First-principles data

compound; symmetry; case; functional; remark; result; measured
hexagonal CeIr3B2; P6/mmm; constrained to the LuIr3B2 lattice; PBEsol; -; magnetic moment per atom 0.07 μB/atom; -
hexagonal WVS2Se2; P-6m2; -; PBE+D3(BJ); -; mean atomic volume 18.1 A^3/atom; -
cubic Ba2BiTaO6; Fm-3m; under uniaxial strain of -1.5% in the [001] direction; PBE; -; mean atomic volume 16.2 A^3/atom; -
tetragonal LiCoNiF6; P42nm; -; PBE+U; -; mean atomic volume 11.0 A^3/atom; -
tetragonal Lu2MnO4; P4/ncc; -; r²SCAN; -; largest on-site spin moment 4.320 Bohr magnetons; -
TaVN2; Imm2; -3% uniaxial strain along [010]; PBEsol; -; computed band gap 0.00 eV; -
SrPbHf2O6; Pmm2; +3% biaxial strain in the (001) plane; PBE; -; computed smallest direct gap 3.026 eV; -
WMoN2; P63/mmc; +3% biaxial strain in the (0001) plane; r²SCAN; doubtful; strain energy per atom 39.60 meV atom⁻¹; -
B2 LuAu; -; -; LDA; -; "density of states within about 0.2 eV of the Fermi energy 0.491 states/eV per atom; mean magnitude of the group velocity on the Fermi surface 7.040 10⁵ m/s"; -
orthorhombic HfO2; Pca21; under 5 GPa; r²SCAN; -; harmonic mean of the directional hole effective masses 1.938 m_0; -
tetragonal GeC; I-4m2; -; GFN1-xTB (tight binding); -; density of states within about 0.2 eV of the Fermi energy 0.179 states/eV per atom; -
hexagonal NbSnS4; P-6m2; -; r²SCAN+rVV10; -; formation enthalpy -0.73 eV atom⁻¹; -
rhombohedral ordered In1.5Ga0.5O3; R32; (10-10) in-plane biaxial strain of +2.25%, no out-of-plane cell relaxation; PBEsol; -; computed smallest direct gap 1.072 eV; -
rhombohedral HgZnSeTe; R3m; biaxially strained by +1.2% in the (0001) plane; PBE; -; lowest zone-center optical phonon frequency (negative if imaginary) 29.57 1/cm; -
YScAlN3; Imm2; -; r²SCAN; -; formation enthalpy -1.68 eV atom⁻¹; -
trigonal Sc2Ge2S5; P-3m1; -; LDA; -; conduction-band effective mass 0.37 m_0; -
monoclinic Sc5InN6; P2/m; biaxially strained by +2.4% in the (001) plane; MACE-MPA-0 (machine-learned potential); -; "strain energy per atom 18.12 meV atom⁻¹; mean in-plane stress (negative in compression) 9.938 GPa"; -
orthorhombic BaCaHf2O6; Pmm2; under 2 GPa; PBE0; -; computed band gap 6.11 eV; -
monoclinic In2GeSiO7; Cm; -; PBE; doubtful; harmonic mean of the directional hole effective masses 1.669 m_0; -
rhombohedral Sn2Pb3Si3; R3m; -; SCAN; -; formation enthalpy 0.33 eV atom⁻¹; -
orthorhombic WMoRu2Co4; Amm2; biaxially strained by +3% in the (001) plane; PET-OMat-S (machine-learned potential); -; "strain energy per atom 32.96 meV atom⁻¹; mean in-plane stress (negative in compression) 13.27 GPa"; -
AuIn; P3m1; -; PBE; -; "theoretical density 10.73 g/cm3; mean nearest-neighbour (NN) spacing 2.807 Å; lattice parameter a 3.813 Å; length of lattice vector c 7.666 Å; Au-site bond length averaged over the 12 nearest neighbours 3.301 Å"; -
NbTiSiGe; Pm; -; SevenNet-0 (machine-learned potential); -; "arithmetic mean of the Voigt and Reuss shear moduli 48.11 GPa; E_VRH 129.6 GPa"; -
matlockite-type BaFCl; P4/nmm; -; PBEsol; -; formation enthalpy -3.31 eV atom⁻¹; -
tetragonal ThRu2Ge2; I4/mmm; under uniaxial strain of +1.6% in the [110] direction; rev-vdW-DF2; -; density of states within about 0.2 eV of the Fermi energy 0.471 states/eV per atom; -
rhombohedral Ge6SiC3; R3m; -; rev-vdW-DF2; -; "lattice parameter a 3.120 Å; length of lattice vector c 57.24 Å; theoretical density 5.162 g/cm3; mean nearest-neighbour (NN) spacing 2.067 Å"; -
rhombohedral Sc2InGaS6; R3; -; PBEsol; -; "stiffness matrix element C13 61.27 GPa; stiffness matrix element C33 119.0 GPa; stiffness matrix element C44 27.19 GPa; polycrystalline Poisson's ratio ν (Hill average) 0.352; longitudinal wave velocity of the polycrystalline aggregate 5.678 km s⁻¹; transverse elastic wave velocity in the polycrystal 2.714 km s⁻¹"; -
27R-SiC; -; biaxially strained by -0.5% in the (0001) plane; Vashishta (force field); -; mean atomic volume 10.2 A^3/atom; unstrained SiC (27-layer polytype, R3m): volume = 10.34 Å³/atom (diffraction)
orthorhombic HfSn3O8; Cmmm; biaxially strained by -0.5% in the (001) plane; HSE06@PBE; -; computed band gap 3.37 eV; -
monoclinic Zn6WTeN8; Pm; under uniaxial strain of -1.2% in the [001] direction; PBE; -; mean atomic volume 12.9 A^3/atom; -
monoclinic NbTi3Si3Ge; Pm; -; PBEsol; -; lowest zone-center optical phonon frequency (negative if imaginary) 53.83 1/cm; -
ferroelectric LiNbO3; R3c; under uniaxial strain of -2% in the [11-20] direction; PBE0@PBE; -; computed smallest direct gap 6.108 eV; unstrained LiNbO3 (R3c): smallest direct gap = 4.3 eV (single crystal, 298 K, direct transition)